r2SCAN gives cubic Ti$_{3}$CrN$_{4}$ (Pm$\bar{3}$m) a density of states within about 0.2 eV of the Fermi level of 0.392 states/eV per atom, a spin polarisation near the Fermi level of 0.15 % and a largest spin moment on one atom of 2.662 μB.
PBEsol gives monoclinic SnSi$_{3}$C$_{2}$Ge$_{2}$ (Cm) a lattice constant a of 11.24 Å, a lattice constant b of 3.148 Å, a lattice constant c of 7.263 Å, a density of 4.859 g/cm³, a mean distance to the nearest neighbour of 2.074 Å and a β of the conventional cell of 98.18 °.
PBEsol gives IrS2 (Pnnm) a density of 8.719 g/cm³, a mean distance to the nearest neighbour of 2.341 Å, a lattice constant a of 4.784 Å, a lattice constant b of 5.627 Å, a lattice constant c of 3.627 Å and a mean distance from the Ir site to its 6 nearest neighbours of 2.344 Å. When IrS2 (orthorhombic, Pnma) is measured, the density is 8.43 g/cm³.
PBEsol predicts that tetragonal Pb$_{2}$AlTaO$_{6}$ (P4/mmm) has a formation energy of -2.28 eV per atom.
SCAN gives rhombohedral ScBi$_{2}$AlO$_{6}$ (R3) an electron effective mass of 0.55 electron masses.
PBEsol predicts that orthorhombic ordered W$_{0.5}$Mo$_{0.5}$ (Cmmm) has a density of states within about 0.2 eV of the Fermi level of 0.532 states/eV per atom and a mean Fermi velocity of 7.770 10⁵ m/s.
PBEsol predicts that monoclinic ordered Sn$_{0.25}$Si$_{0.75}$O$_{2}$ (C2/m) (ordered, space group C2/m) has a formation energy of -2.44 eV per atom.
r2SCAN gives GeHf2N4 (Pm) (remark: doubtful: it includes the strain energy of another functional's geometry) a formation energy of -1.12 eV per atom.
MACE-MPA-0 (machine-learned potential) predicts that hexagonal CrWN$_{2}$ (P$\bar{6}$m2) has an energy relative to the P-62m order of 30.73 meV/atom.
PBE+D3(BJ) gives trigonal bismuth monotelluride (P$\bar{3}$m1) (under biaxial strain of -1.2% in the (0001) plane) a lattice constant a of 4.372 Å, a lattice constant c of 24.15 Å, a density of 8.387 g/cm³, a mean distance to the nearest neighbour of 3.092 Å, a shortest distance from Te to its first shell of neighbours of 3.064 Å and a longest distance from Te to its first shell of neighbours of 3.241 Å. Experiment gives unstrained BiTe (P-3m1) a = 6.47 Å (298 K). Experiment gives unstrained BiTe (tsumoite, P-3m1) a density of 8.23 g/cm³ (calculated from X-ray cell).
PBEsol gives pyrochlore Y$_{2}$Mn$_{2}$O$_{7}$ (under biaxial strain of +2% in the (110) plane) a magnetic moment of 0.55 μB per atom. As measured, unstrained Y2Mn2O7 (Fd-3m) has a saturation moment per atom of 0.4818 μB (powder, 5 K, magnetization versus field).
PBEsol predicts that Li3N (P6/mmm) (-1.5% biaxial strain in the (10-10) plane) (remark: without LO-TO splitting) has a highest zone-center phonon of 740 cm⁻¹.